Calculated properties

Within HSEsol, trigonal SbGaN₂ (P3m1, #156) is found to have a theoretical min. direct gap of 1.166 eV.
PbCl2 (Fm-3m) was studied in GW (G₀W₀@LDA), where its theoretical Eg equals 4.87 eV. In experiments on PbCl2 (Pnma), the band gap is 4.86 eV (probably a direct gap, at an unstated temperature, from optical spectra, on microcrystals embedded in NaCl).
hexagonal HfSi₂C₃ (P6₃mc, #186) was studied in HSE06 hybrid DFT, where its theoretical Eg equals 1.72 eV.
rhombohedral rhodium(III) oxide (R3̄c, #167) was studied in GGA-PBE, where its lattice parameter a equals 5.184 Å, its cell parameter along the c axis equals 14.04 Å, its density equals 7.738 g/cm^3, its ⟨dNN⟩ equals 2.053 Å, its distance from oxygen to the closest atom in its first coordination shell equals 2.053 Å and its longest O bond length in the first coordination shell equals 2.087 Å. In experiments on it, a = 5.108, c = 13.81 Å (powder) and the density is 8.2 g/cm³ (hexagonal, 298 K).
Within MACE-MPA-0 (machine-learned potential), pentlandite nonacobalt octasulfide (+1.5% biaxial strain in the (001) plane) is found to have an E_strain of 4.319 meV atom⁻¹ and an average in-plane stress (σxx + σyy)/2 (tensile > 0) of 3.269 GPa.
Within GGA-PBEsol, BiMn2SbO6 (R3) (+2.25% biaxial strain in the (0001) plane) is found to have a largest on-site spin moment of 3.691 μ_B and an average in-plane stress (σxx + σyy)/2 (tensile > 0) of 5.978 GPa.
A sheet of ZrSe2 was studied in PW91, where its ΔHf equals -1.42 eV/atom.
orthorhombic WMoIrAg (Pmm2, #25) was studied in PET-OMat-S (machine-learned potential), where its ΔHf equals 0.20 eV/atom.